Calculated properties

compound; symmetry; experiment; theory; remark; formation energy [eV per atom]
V2Pt3; I4/mmm; -; AM05; -; -0.57
Sc2TiN3; Immm; -; DFT (PBEsol); -; -2.03
TaNiCuZn; F-43m; -; DFT (r2SCAN); -; -0.12
SrMg2As2; I4/mmm; -; DFT (PBEsol); -; -0.85
VTa2W3; P4/mmm; -; OFR2; doubtful: it includes the strain energy of another functional's geometry; -0.07
RbPTe3; Immm; -; DFT (PBEsol); -; -0.22
ZrTa3B4; Pmm2; -; hybrid DFT (HSE06); doubtful: it includes the strain energy of another functional's geometry; -0.90
Hf2GaB6; P6/mmm; -; TM; -; -0.54
CsMgN3O6; R3; -; MACE-MPA-0 (machine-learned potential); -; -1.05
Ag2ZnSiS2TeSe; Cm; -; DFT (PBEsol); -; -0.32
In2Al2GaP4As; Imm2; -; hybrid DFT (HSE06); doubtful: it includes the strain energy of another functional's geometry; -0.51
Lu2PtAg; P4/mmm; -; PET-OMat-S (machine-learned potential); -; -0.84
MgCu2O3; Pmmn; -; DFT (PBEsol); -; -1.27
Fr2Rb2Cu3AgTe4; Cm; -; DFT (PBEsol); -; -0.53
Zr4RuPd; P4/mmm; -; DFT (r2SCAN); -; -0.48
BAl3P2Sb2; Cm; -; r2SCAN+SOC; doubtful: it includes the strain energy of another functional's geometry; -0.16
PdPtAgGa; I4/mmm; -; SevenNet-0 (machine-learned potential); -; -0.45
SnZnS2; R-3m; -; DFT (PBEsol); -; -0.47
Sc3Co6AlIn2; C2/m; -; PET-OMat-S (machine-learned potential); -; -0.28
Ca3Al2S6; R3; -; PET-OMAD-S (machine-learned potential); -; -1.54
LiZrRuSb; F-43m; -; DFT (r2SCAN); -; -0.72
Ti2WMoS2Se6; Pmm2; -; vdW-DF-cx; doubtful: it includes the strain energy of another functional's geometry; -0.88
SnBi2Te4; R-3m; formation enthalpy = -170.5 kJ/mol, or -0.2524 eV/atom (298 K, EMF); DFT (LDA); doubtful: it includes the strain energy of another functional's geometry; -0.22
Ta2NbPt3Al6; Cmmm; -; PET-OMat-S (machine-learned potential); -; -0.61
La2RuPtSi6; Amm2; -; DFT (PBEsol); -; -0.86
InGa2BP3Sb; Amm2; -; AM05; -; -0.13
TiCo4Ge3; I4/mmm; -; PET-OMat-S (machine-learned potential); -; -0.26
cubic Laves phase MgZn2; -; MgZn2 (P63/mmc): formation enthalpy = -41.4 kJ/mol (298 K, acid solution calorimetry); DFT (r2SCAN); -; -0.15
K3Bi3Te2SSe3; Cm; -; rMS-RPBEl; -; -0.67
ScIr2In; P4/mmm; -; DFT (r2SCAN); -; -0.74
Ag3ScIn2Se6; C2/m; -; rVV10; doubtful: it includes the strain energy of another functional's geometry; -0.48
LuSnSbTe4; R3m; -; r2SCAN+rVV10; -; -0.66